DFT results

AM05 predicts that hexagonal Ru3PuB2 in P6/mmm, no. 191 has an atomic volume of 12.6 Å3/atom. PBEsol gives orthorhombic SnCa2O4 in Pbam, no. 55 an atomic volume of 13.0 Å3/atom. In the lab, it shows a volume of 13.02 Å³/atom (diffraction). PBEsol gives tetragonal Zr5Se4 in I4/m, no. 87 (-1% strain applied along the [110] axis) an atomic volume of 21.4 Å3/atom. PBEsol predicts that monoclinic SnPb2MgTe3S in Pm, no. 6 has an atomic volume of 29.3 Å3/atom. PET-OMat-S (machine-learned potential) predicts that tetragonal Bi2O2Se in I4/mmm, no. 139 has an atomic volume of 19.1 Å3/atom. Experiment gives it a volume of 18.49 Å³/atom (diffraction). HSE06 predicts that monoclinic ZnCa2NSb in P2_1/m, no. 11 (+0.5% (100) biaxial strain) has an atomic volume of 22.2 Å3/atom. LAK gives hexagonal PtSi in P6_3/mmc, no. 194 an atomic volume of 16.1 Å3/atom. When PtSi (Pnma) is measured, the volume is 14.95 Å³/atom (diffraction). BLYP gives trigonal BiInCsH in P3m1, no. 156 an atomic volume of 38.0 Å3/atom.